DFT results

According to r²SCAN+D3(BJ), a nanosheet of tolbachite (copper(II) chloride) (2 layers) has a largest spin moment on one atom of 0.551 μB.
At the MACE-MPA-0 (machine-learned potential) level, the neutral Se vacancy (site 3 of 3) in trigonal Nb2 S1 Se3 (space group P3m1, trigonal) (24-atom cell, from the pure elements) (remark: doubtful: it includes the strain energy of another functional's geometry) shows a formation energy of 2.30 eV.
At the DFT (PBE) level, Cu on the Zn site (site 2 of 2) in rhombohedral Mg1 O3 Zn2 (space group R3, rhombohedral) (1 in 8) shows a net spin moment of the cell of 1 μB and a largest spin moment on one atom of 0.587 μB.
At the PET-OMAD-S (machine-learned potential) level, a (100) slab of tetragonal In1 N4 Sc2 Y1 (space group I-4m2, tetragonal) (9.3 Å film) shows a surface energy of 1.02 J/m².
When bulk SiO2 (P42/mnm) is measured, the optical gap is 8.75 eV (single crystal, 290 K, optical absorption threshold). According to HSE06@PBE, the (110) surface of stishovite (SiO2) (space group P42/mnm) (8.8 Å film) has a calculated band gap of 5.62 eV.
When CeO2 (Fm-3m) is measured, the mean surface energy is 0.86 J/m² (surface enthalpy, hydrated surface, averaged over facets, calorimetry on nanoparticles). According to MACE-MPA-0 (machine-learned potential), the (111) surface of ceria (CeO2) (space group Fm-3m) (12.5 Å film) has a surface energy of 0.58 J/m².
According to SevenNet-l3i5 (machine-learned potential), the (001) surface of tetragonal Mn2As (space group P4/nmm) (19.0 Å film) has a surface energy of 1.21 J/m².
According to r2SCAN meta-GGA, a (10-10) slab of rhombohedral Au1 In1 O2 (space group R-3m, rhombohedral) (5.7 Å film) has a density of states within about 0.2 eV of the Fermi level of 0.624 states/eV per atom.
At the DFT (PBEsol) level, a film with its surfaces parallel to the (100) planes of Ag3 Sn1 (about 7 Å thick) (remark: doubtful) shows a density of states within about 0.2 eV of the Fermi level of 0.303 states/eV per atom.
According to r2SCAN meta-GGA, a neutral interstitial C atom in hexagonal zirconium nitride (space group P63/mmc, hexagonal) (36-atom cell, N-rich) has a formation energy of 4.43 eV.
At the DFT (PBE) level, a (110) slab of tetragonal molybdenum monoboride (6.6 Å film) shows a work function of 4.66 eV.
According to SCAN, the (100) surface of B3NP2 (space group Imm2) (6.0 Å film) has an electron affinity of 4.57 eV.